Computed values

GaOF (space group R3m) (at 6 GPa) was studied in rVV10, where its lowest optical phonon at the zone centre (negative if imaginary) equals 199.8 cm⁻¹.

HfInSe2 (space group R-3m) was studied in DFT-LDA (remark: doubtful: it includes the strain energy of another functional's geometry), where its formation energy equals -0.90 eV/atom.

Within DFT (PBEsol), Hf3TiRh2 (space group P4mm) (-1.5% biaxial strain in the (001) plane) (remark: without LO-TO splitting) is found to have a highest zone-center phonon frequency of 271 cm-1.

Experiment gives GaMnNi2 (Fm-3m) a saturation moment per atom of 1.05 μB. Within HSE06 hybrid DFT, GaMnNi2 (space group P4/mmm, tetragonal) (remark: doubtful: it relaxed to a cell whose proportions differ from the given one's by over 8%) is found to have a net magnetic moment of 1.32 μB/atom.

Within CHGNet 0.3.0 (machine-learned potential), wurtzite InP (space group P6_3mc, hexagonal) (biaxial ε_∥ = -2.4%, (11-20) plane) is found to have an energy relative to the unstrained cell of 2.398 meV/atom and a mean in-plane stress, positive in tension of -0.592 GPa.

GeLa2Pd2 (space group Immm, orthorhombic) was studied in r2SCAN meta-GGA, where its calculated band gap equals 0.00 eV.

N6Zn (space group C2, monoclinic) (-2.4% biaxial strain parallel to (001), zero out-of-plane strain) was studied in DSH, where its calculated smallest direct gap equals 6.576 eV.

Within r2SCAN meta-GGA, AgGa3 (space group P4/mmm, tetragonal) is found to have a formation energy of 0.11 eV/atom.

Within DFT (PBEsol), AlInMgO4 (space group R3m, rhombohedral) is found to have a hole mass (harmonic mean over directions) of 2.549 m_e, a shear modulus (Hill average) of 67.20 GPa, a Young's modulus (Hill average) of 177.8 GPa, an elastic constant C11 of 255.3 GPa and an elastic constant C12 of 132.7 GPa.

Within r2SCAN meta-GGA, BrCl3ORbV (space group P1, triclinic) is found to have a transverse speed of sound in a polycrystal of 1.310 km/s and an elastic Debye temperature of 145.1 K.

CsKS (space group R-3m, rhombohedral) was studied in DFT-LDA, where its lowest optical phonon at the zone centre (negative if imaginary) equals 45.79 cm⁻¹.

Rb4Na2AsP (space group P-6m2) was studied in r²SCAN+D3(BJ), where its calculated smallest direct gap equals 0.567 eV.

Within HISS, CdGe2Sb4Zn (space group I-4, tetragonal) is found to have a calculated band gap of 0.64 eV.

AgCr2BiF8 (space group I422) was studied in EV93, where its largest spin moment on one atom equals 3.695 μB.

Within DFT (PBEsol), AlCu6Ge (space group P-6m2, hexagonal) is found to have a phonon-limited resistivity at 300 K of 6.3 μΩ cm.

Within r²SCAN+D3(BJ)-ATM, BGa3P4 (space group R3m, rhombohedral) (uniaxial [0001] strain of -1%) (remark: doubtful) is found to have a mean electronic relative permittivity of 9.561 and a long-wavelength refractive index (mean over directions) of 3.092.

CuHfIr (space group Cmcm, orthorhombic) (biaxial ε_∥ = -1.6%, (010) plane) was studied in DFT (PBEsol), where its density of states within about 0.2 eV of the Fermi level equals 0.548 states/eV per atom, its energy relative to the unstrained cell equals 7.726 meV/atom and its mean in-plane stress, positive in tension equals -5.015 GPa.

GaNSr2Ti (space group P4/mmm, tetragonal) was studied in DFT (PBEsol), where its bulk modulus equals 57 GPa.

Within MS-PBEl, BaInRh2 (space group R-3m, rhombohedral) is found to have a formation energy of -0.31 eV/atom.

Within r2SCAN meta-GGA, CGa3GeN3 (space group Pm, monoclinic) (under an applied pressure of 1.5 GPa) is found to have a lattice constant a of 5.202 Å, a lattice constant b of 3.187 Å, a lattice constant c of 5.517 Å, a density of 6.097 g/cm³, a mean distance to the nearest neighbour of 1.927 Å and a shortest distance from N to its first shell of neighbours of 1.899 Å.

CsF2 (space group I4/mmm) (+5.4% shear strain between [110] and [001]) was studied in HISS, where its density of states within about 0.2 eV of the Fermi level equals 0.355 states/eV per atom, its mean Fermi velocity equals 6.448 10⁵ m/s, its energy relative to the unstrained cell equals 1.761 meV/atom and its shear stress equals 0.494 GPa.

Within r2SCAN meta-GGA, AgBMgRh2 (space group P4/mmm, tetragonal) is found to have a phonon-limited resistivity at 300 K of 46.0 μΩ cm.

Within MACE-MPA-0 (machine-learned potential), C5Si3Ti2 (space group P3m1, trigonal) is found to have a bulk modulus of 180 GPa.

As3N4O4Sb (space group P1, triclinic) was studied in HSE06 hybrid DFT, where its calculated band gap equals 3.61 eV.

Within DFT (PBEsol), As2PdPtSr2 (space group Pc, monoclinic) is found to have a density of states within about 0.4 eV of the Fermi level of 0.417 states/eV per atom, a shear modulus (Hill average) of 35.06 GPa, a Young's modulus (Hill average) of 92.02 GPa, a highest zone-centre vibration of the computed cell of 223.1 cm⁻¹, an energy of mixing from SrPtAs and SrPdAs in the I41md structure of -2.027 meV/atom and a Poisson's ratio (Hill average) of 0.312.

CMoNNb (space group R3m, rhombohedral) was studied in r2SCAN meta-GGA, where its density of states within about 0.2 eV of the Fermi level equals 0.373 states/eV per atom and its mean Fermi velocity equals 5.372 10⁵ m/s.

Al2Ga2N5Sc (space group R3m, rhombohedral) (biaxial ε_∥ = +0.5%, (0001) plane) was studied in HSE06 hybrid DFT, where its strain normal to the (0001) plane equals -0.225 %.

Ca3MgO4 (space group P-43m, cubic) (in the MgCd3O4 lattice) was studied in HISS, where its calculated smallest direct gap equals 5.489 eV.

Within r²SCAN+D3(BJ), MgGa2SiN4 (space group I-42m) (at 6 GPa) is found to have a volume of 10.5 Å³/atom.

As measured, CdGa2Te4 (I-4) has a highest zone-centre phonon of 234 cm⁻¹ (Raman scattering). CdGa2Te4 (space group R-3m, rhombohedral) was studied in r²SCAN+D3(BJ) (remark: without LO-TO splitting), where its highest zone-center phonon frequency equals 259 cm-1.

AgBiCl6Li2 (space group R3, rhombohedral) was studied in DFT (PBEsol), where its elastic Debye temperature equals 180.0 K.

Within DFT (PBEsol), HfPt4Sb4Ti2 (space group I-42m, tetragonal) is found to have a formation energy of -0.78 eV/atom.